Calculations on Ca2 Cd1 O3 [Immm, No. 71] with vdW-DF3-opt2 yield a mean electron mass of 0.39 electron masses.
Calculations on K4Au4Se3S [Pm] with DFT (PBEsol) yield a mean electron mass of 0.42 electron masses.
Calculations on Pb2 Rb2 Se4 Sr1 [C2/m, No. 12] with r2SCAN+rVV10 yield an energy of formation of -1.25 eV per atom.
Calculations on As1 B4 P2 Sb1 [P-4m2, No. 115] (-4.5% axial strain in the [001] direction) with PBEsol on HSE06 bands + SOC (remark: doubtful) yield an electron mobility at 300 K (mean over directions) of 1640 cm²/(V s), an electron mobility at 300 K (along the stress) of 291.0 cm²/(V s) and an electron mobility at 300 K (across the stress, on average) of 2315 cm²/(V s).
With r2SCANh+SOC, we obtain for C1 N4 Zr2 [P-3m1, No. 164] a calculated band gap of 2.99 eV.
With r2SCAN meta-GGA, we obtain for Ag2 Ge1 S3 [Cc, No. 9] a calculated band gap of 0.88 eV. Measurements on Ag2 Ge1 S3 (Cmc21) find a band gap of 1.98 eV (optical absorption edge).
With SOGGA, we obtain for Te4 W3 [P63/m, No. 176] (+1.5% axial strain in the [1-100] direction) a volume of 23.0 Å³ per atom.
With r2SCAN meta-GGA, we obtain for C1 Ge2 Sn5 [Amm2, No. 38] a density of states within about 0.4 eV of the Fermi level of 0.328 states/eV per atom and a highest zone-centre vibration of the computed cell of 691.4 cm⁻¹.
Calculations on H1 Rh1 S2 [Pmn21, No. 31] (+1% (010) biaxial strain) with r2SCAN+D3(BJ) yield an energy relative to the unstrained cell of 1.806 meV/atom and a mean in-plane stress, positive in tension of 1.828 GPa.
With HSE06 hybrid DFT, we obtain for alumina [R3m, No. 160] (-1.5% (0001) biaxial strain) a calculated smallest direct gap of 6.375 eV. In experiments on unstrained Al2O3 (α (sapphire), R-3c), the band gap is 8.8 eV.
Calculations on As2 Ga4 In1 P3 [I-4m2, No. 119] with r2SCAN meta-GGA (remark: without LO-TO splitting) yield a top optical phonon of 368 cm⁻¹.
Calculations on Dy1 Ge1 Mn2 Si1 [I4mm, No. 107] with DFT (PBEsol) yield an energy of formation of -0.58 eV per atom.
Calculations on Ag1 F5 O1 Rb2 Zr1 [I4mm, No. 107] with r2SCAN meta-GGA yield a lowest optical phonon at the zone centre (negative if imaginary) of -59.28 cm⁻¹, a mean electronic relative permittivity of 2.504, a long-wavelength refractive index (mean over directions) of 1.582 and a birefringence (extraordinary less ordinary index) of 0.103.
Calculations on Co1 Nb1 Ta1 [Imma, No. 74] (keeping the NbTaV lattice) with DFT (PBEsol) yield a net moment of 0.12 μB per atom.
With DFT (PBEsol), we obtain for La2AgIn3 [P3m1] an elastic constant C33 of 75.70 GPa, an elastic constant C44 of 47.58 GPa, a Poisson's ratio (Hill average) of 0.254, a longitudinal speed of sound in a polycrystal of 3.795 km/s, a transverse speed of sound in a polycrystal of 2.181 km/s and an elastic Debye temperature of 241.5 K.
With DFT (PBEsol), we obtain for Ca3 Ga2 Sr1 Zn6 [R3m, No. 160] a lowest optical phonon at the zone centre (negative if imaginary) of 71.56 cm⁻¹.